First-principles data

| compound | space group | system | functional | remark | result | measured |
|---|---|---|---|---|---|---|
| BiInSb₂Se₆ | Cm | - | r2SCAN+D3(BJ) | without LO-TO splitting | highest-frequency Γ mode without LO–TO splitting 209 cm⁻¹ | - |
| Pt₇Ga | Fm3̄m | - | PBEsol+SOC | doubtful: it includes the strain energy of another functional's geometry | E_f -0.20 eV atom⁻¹ | - |
| NbWVC3 | Cm | - | WC | - | calculated band gap E_g 0.00 eV | - |
| ThCr2Si2-type LaCo₂P₂ | I4/mmm | under 6 GPa | r2SCAN+SOC | - | magnetic moment 0.26 Bohr magnetons per atom | LaCo2P2 (I4/mmm): net moment = 0.184 μB/atom (at 2 K, from Arrott plots of the magnetisation, on a single crystal) |
| L12 Ni₃Fe | - | - | DFT-r2SCAN | without LO-TO splitting | highest-frequency Γ mode without LO–TO splitting 292 cm⁻¹ | - |
| NbMo₅ | Cmmm | - | HSE03 | - | K_0 269 GPa | - |
| InGa₅BAs₇ | R3m | uniaxial strain ∥ [0001]: +1.5% | HISS | - | calculated band gap E_g 0.40 eV | - |
| Ba2WO5 | Pnma | +3% uniaxial strain along [001], other dimensions held | DSH | - | calculated smallest direct gap 5.554 eV | unstrained Ba2WO5 (Pnma): band gap = 3.9 eV (powder, UV-vis diffuse reflectance) |
| AgCd₂BO₄ | I4̄2m | - | PET-OMat-S (machine-learned potential) | - | softest optical mode frequency at q = 0 (negative if unstable) 59.12 cm⁻¹ | - |
| CaIn₂O₄ | Cmcm | (100)-plane biaxial strain: +1% | r2SCANh | - | calculated smallest direct gap 3.207 eV; strain energy 2.634 meV atom⁻¹; mean in-plane stress σ_∥ (positive = tensile) 3.329 GPa | unstrained CaIn2O4 (Pnma): band gap = 3.2 eV (powder, approximate, RuO2-loaded photocatalyst) |
| Be₃Zn₅S₈ | P3m1 | - | PET-OMat-S (machine-learned potential) | - | cell volume per atom 18.1 A^3/atom | - |
| ZrNbF6 | Fm-3m | on the lattice of TiNbF6 | TPSS | doubtful: a missing or small moment may come from starting with too little spin, or none | calculated band gap E_g 0.00 eV | - |
| MnPd₂In | Fm3̄m | (001)-plane biaxial strain: +1.5% | DFT-r2SCAN | - | cell volume per atom 16.3 A^3/atom | - |
| Ca₃N₂ | P3̄m1 | (101̄0)-plane biaxial strain: -1.2% | DFT-PBEsol | - | softest optical mode frequency at q = 0 (negative if unstable) 116.5 cm⁻¹ | - |
| LuAlO₃ | R32 | - | DFT-r2SCAN | - | calculated band gap E_g 4.86 eV | - |
| La₃Y₃InGa₂Ge₃ | C2 | - | PET-OMat-S (machine-learned potential) | - | cell volume per atom 26.4 A^3/atom | - |
| Al2CF2 | P-3m1 | - | DFT (LDA) | - | cell volume per atom 10.1 A^3/atom | - |
| Ta₂W₃C₅ | Amm2 | - | DFT-r2SCAN | - | cell length a 2.848 angstrom; unit-cell parameter b 14.82 angstrom; lattice parameter c 5.129 angstrom; ρ_calc 14.94 g/cm^3; average nearest-neighbor distance 2.211 angstrom | - |
| MgTiN2 | R-3m | on the lattice of MgZrN2 | B1WC | - | calculated band gap E_g 1.63 eV | - |
| ScMo₅ | C2/m | - | WC | - | cell volume per atom 16.0 A^3/atom | - |
| Ba₂Nb₂O₇ | C2/m | uniaxial strain ∥ [010]: -1.5% | DFT-PBEsol | without LO-TO splitting | highest-frequency Γ mode without LO–TO splitting 880 cm⁻¹ | - |
| Sc₃ZnN | Pm3̄m | - | RPA@r2SCAN | - | E_f -1.00 eV atom⁻¹ | - |
| InGaAl₂N₄ | P3m1 | - | DFT-HSE06 | - | calculated band gap E_g 2.31 eV | - |
| AgLaCu | P4/nmm | on the lattice of MgLaCu | r2SCAN+SOC | - | density of states within about 0.2 eV of the Fermi energy 0.808 states/eV per atom | - |
| Al2PBi | I-42d | - | PBEsol+D3(BJ) | - | cell volume per atom 24.7 A^3/atom | - |
| LuTlSSe | P-6m2 | - | B1WC | - | calculated smallest direct gap 2.991 eV | - |
| Cd₃HgSe₄ | I4̄2m | - | PET-OMAD-S (machine-learned potential) | - | cell volume per atom 28.3 A^3/atom | - |
| Hf₂TaReS₄Se₄ | C2/m | - | HSE06+D3(BJ) | - | density of states within about 0.4 eV of the Fermi energy 0.370 states/eV per atom | - |
| MnPt8 | I4/mmm | +4.5% shear strain between [100] and [001] | PBEsol+DMFT | - | largest persistent d-electron local moment in the paramagnet 3.956 μB; highest instantaneous on-site magnetic moment of the d electrons 4.062 μB | - |
| LuInC₃N₆ | R3c | - | r2SCAN+SOC | - | E_f -0.50 eV atom⁻¹ | - |
| CuNbVO₆ | P1 | - | DFT-PBEsol | doubtful: the cell and its end members may not have kept one structure | mixing energy relative to CuV₂O₆ and CuNb₂O₆ in the P1̄ structure 33.18 meV atom⁻¹ | - |
| NiPt | P4/mmm | using the RuPt cell parameters | DFT-HSE06 | - | softest optical mode frequency at q = 0 (negative if unstable) 130.8 cm⁻¹ | - |